First-principles data

Formula  Space group  System  Theory  Remark  Result  observed
Sc4Ag2CuAl  #166  (11-20) face, 9.5 Å thick  GGA-PBEsol  -  electron work function 3.67 eV  -
TiPo  #194  -  rev-vdW-DF2  -  computed band gap 0.00 eV  -
Ba2CaNbO6  #12  (010) face, 5.9 Å thick  r²SCAN  -  surface formation energy 1.02 J/m^2  -
K2SiAs2  #72  -  r2SCANh  -  computed maximum bandgap in the neighbourhood of the Fermi energy 1.839 eV; computed energy separation between the highest filled and lowest empty states 1.839 eV  -
KGdS2  #166  -  HSE  -  computed band gap 3.05 eV  KGdS2 (R-3m): band gap 3.76 eV (doped, band edge in photoluminescence excitation)
Ca2Cu4AlGe3  #115  -  r2SCAN+SOC  -  DOS within ~0.4 eV of EF 0.370 states/eV per atom  -
monoclinic InVO4  #12  P_O (site 1 of 5), 1/32 substitution  HSE  -  substitutional energy 6.19 eV  -
Zn2GaPN4  #82  (100) face, 4.5 Å thick  vdW-DF2  -  computed band gap 0.53 eV  -
Ti3VWC5  #160  v_C⁰ (site 1 of 5), 40-atom simulation cell, with respect to the elemental phases  SevenNet-0 (machine-learned potential)  -  formation enthalpy -0.13 eV  -
ZrTa2WC4  #12  -  BEEF-vdW  -  mean atomic volume 11.4 Å^3/atom  -
As2Se3  #62  -  r2SCAN+rVV10  -  computed band gap 0.90 eV  As2Se3 (amorphous): optical gap 1.73 eV (300 K, bulk glass)
Cd3S2Te  #156  (11-20) face, 4.3 Å thick  HISS+SOC  -  computed lowest direct bandgap 3.255 eV  -
KMgSbCl6  #149  -  HSEsol  -  computed maximum bandgap in the neighbourhood of the Fermi energy 4.244 eV; computed energy separation between the highest filled and lowest empty states 4.244 eV  -
WMoAs2Br2  #156  Mo_W⁰, 24-atom simulation cell  evGW0@r2SCAN  -  computed maximum bandgap in the neighbourhood of the Fermi energy 0.919 eV; computed energy separation between the highest filled and lowest empty states 0.919 eV  -
HgTl  #221  (110) face, 13.3 Å thick  PET-OMat-S (machine-learned potential)  -  surface formation energy 0.15 J/m^2  -
Fe3Pt4Ni2  C2/m  -  r²SCAN  -  mean atomic volume 13.4 Å^3/atom  -
zinc-blende BAs  -  -  HSE  -  median optical transition energy 6.738 eV  -
Sr2CaWN4  #31  Ca_W⁰, 32-atom simulation cell, with respect to the elemental phases  r²SCAN  -  formation enthalpy 8.41 eV  -
Co2Ni2Cu  #164  (10-10) face, 8.5 Å thick  LDA  -  net magnetization 0.90 μB per atom  -
LaCoNi  #187  N_i⁰, 24-atom simulation cell  PBEsol+DMFT  -  maximum long-time d-shell magnetic moment in the paramagnetic phase 0.652 μ_B; largest instantaneous d-electron local moment 1.577 μ_B  -
YNi4Sb2  P42/mnm  (100) surface, 11.1 Å film  GGA-PBEsol  -  DOS within ~0.2 eV of EF 0.948 states/eV per atom  -
Ga6Te3SeS2  #8  2D slab, 2 layers thick  HLE16  -  computed lowest direct bandgap 1.995 eV  -
CaAu6Zn6  #191  Zn_Au⁰ (14-fold site), 39-atom simulation cell  GGA-PBEsol  -  DOS within ~0.4 eV of EF 0.318 states/eV per atom  -
AuCu4  #87  (110) face, 4.1 Å thick  GGA-PBEsol  -  electron work function 4.40 eV  -
Ga3AlAs4  #25  Ge_Ga (site 2 of 2), 1/12 substitution  PET-MAD-S 1.6 (machine-learned potential)  -  substitutional energy 0.96 eV  -
RbNaCuP  #11  V_P⁰, 32-atom simulation cell  GGA-PBEsol  doubtful: the moment doesn't fit the electron count, so bands are partly filled on this k-mesh  total magnetic moment per cell 0.666 μ_B; highest spin moment of any atom 0.021 μ_B  -
MgIrRhAl  #216  V_Al⁰, 32-atom simulation cell  r²SCAN  -  average outward displacement of the defect's nearest neighbors 0.007 Å; maximum host-atom displacement 0.033 Å  -
LaScPt2Ge2  P-3m1  (10-10) surface, 15.1 Å film  r²SCAN  -  DOS within ~0.2 eV of EF 0.462 states/eV per atom  -
Pt5Al  #189  V_Al⁰, Al-rich limit, 36-atom supercell  MACE-MPA-0 (machine-learned potential)  -  formation enthalpy 3.62 eV  -
Hf3Rh2NiInAl2  Cm  neutral Hf vacancy (site 2 of 2), 27-atom cell, from the pure elements  WC  doubtful: it includes the strain energy of another functional's geometry  formation enthalpy 3.37 eV  -
brownmillerite Ca2Al2O5  -  Bi_Ca, 1/8 substitution  mBEEF  -  total magnetic moment per cell 1 μ_B; highest spin moment of any atom 0.328 μ_B  -
La2CoNiN  #123  V_N⁰, 30-atom simulation cell, with respect to the elemental phases  MACE-MPA-0 (machine-learned potential)  -  formation enthalpy 2.96 eV  -